| formula | space group | lab value | theory | volume [Å^3/atom] |
|---|---|---|---|---|
| KLiCrO$_4$ | I222 | KLiCrO4 (Pna21): volume = 15.01 Å³/atom (diffraction) | r²SCAN | 15.6 |
| Y$_2$U$_2$S$_3$ | R-3m | - | r²SCAN | 20.1 |
| KWO$_3$ | Pm-3m | - | GGA-PBE | 12.4 |
| BaAg2Sn2 | I4/mmm | volume = 26.26 Å³/atom (diffraction) | r²SCAN | 27.0 |
| LiZrIrPb | F-43m | - | r²SCAN | 17.5 |
| MnTe | P2$_1$/m | MnTe (P63/mmc): volume = 25.70 Å³/atom (300 K, diffraction) | r²SCAN+rVV10 | 29.3 |
| SrMnRuAs$_2$ | P4/nmm | - | r²SCAN | 21.0 |
| Na$_3$Mg$_2$Cd$_4$P$_5$ | R-3m | - | r²SCAN | 21.7 |